Computed values

La₂W₂O₉ (P1̄), P(O) (site 7 of 9), 1 in 18 by LDA (remark: doubtful: it includes the strain energy of another functional's geometry) -> substitution energy 6.81 eV
Ga6PAs5 (C2), neutral As vacancy (site 3 of 3), 36-atom cell, from the pure elements by r2SCAN+D3(BJ) (remark: doubtful: it includes the strain energy of another functional's geometry) -> defect formation energy 3.98 eV
zinc-blende beryllium oxide, (110) face, 13.4 Å film by r²SCAN -> ionization energy 7.54 eV
GdCd₂ (P6/mmm), (112̄0) face, 4.9 Å film by LDA+U+SOC -> work function 4.05 eV
GdFe₅ (P6/mmm), V(Fe)× (8-fold site), 36-atom cell, Fe-rich by PBEsol -> defect formation energy 2.32 eV
PbSbO₂I (Cmcm), (100) face, 8.6 Å film by HSE06 -> calculated band gap 2.21 eV; vs observed: bulk PbSbO2I (alloy, I4/mmm): band gap 2.48 eV (UV/Vis diffuse reflectance)
BaPdInSn2 (I4mm), (100) surface, 9.7 Å film by HISS -> density of states within about 0.2 eV of the Fermi level 0.423 states/eV per atom
Hf₃ZrRh₂ (P4/mmm), V(Hf)× (13-fold site), 24-atom cell, from the pure elements by vdW-DF3-opt1 (remark: doubtful: it includes the strain energy of another functional's geometry) -> defect formation energy 2.74 eV
iron disilicide (P4/mmm) by LDA -> density of states within about 0.4 eV of the Fermi level 0.418 states/eV per atom
HfNbIn (I4mm) by r²SCAN -> lattice constant a 3.566 Å, lattice constant c 9.638 Å
KNaCd2Sb2 (P-3m1) by PBEsol -> density of states within about 0.2 eV of the Fermi level 0.062 states/eV per atom, shear modulus (Hill average) 15.65 GPa, Young's modulus (Hill average) 38.89 GPa, elastic constant C11 75.21 GPa, elastic constant C12 25.25 GPa, elastic constant C13 12.64 GPa
Hf₄VC₅ (R3̄m), v(Hf)× (site 2 of 2), 30-atom cell, from the pure elements by HSE06 (remark: doubtful: it includes the strain energy of another functional's geometry) -> defect formation energy 9.01 eV
In4Ga4Se7Te (Pm), Pb substituting for In (site 1 of 4), 12.5% Pb by r2SCANh -> calculated widest gap near the Fermi level 0.226 eV, calculated gap between filled and empty levels 0.000 eV
Cu₂HfSe₃ (P2₁/m) by r2SCAN+D3(BJ) -> lattice constant a 6.990 Å, lattice constant b 3.745 Å, lattice constant c 9.937 Å, density 7.059 g/cm³, mean distance to the nearest neighbour 2.463 Å, β of the conventional cell 101.1 °
TiIrCo₂ (P4/mmm), Co(Ir)×, 32-atom cell, from the pure elements by PET-OMat-S (machine-learned potential) -> defect formation energy 0.80 eV
PtNi3Al6 (P3m1), (11-20) surface, 6.1 Å film by HISS -> work function 4.77 eV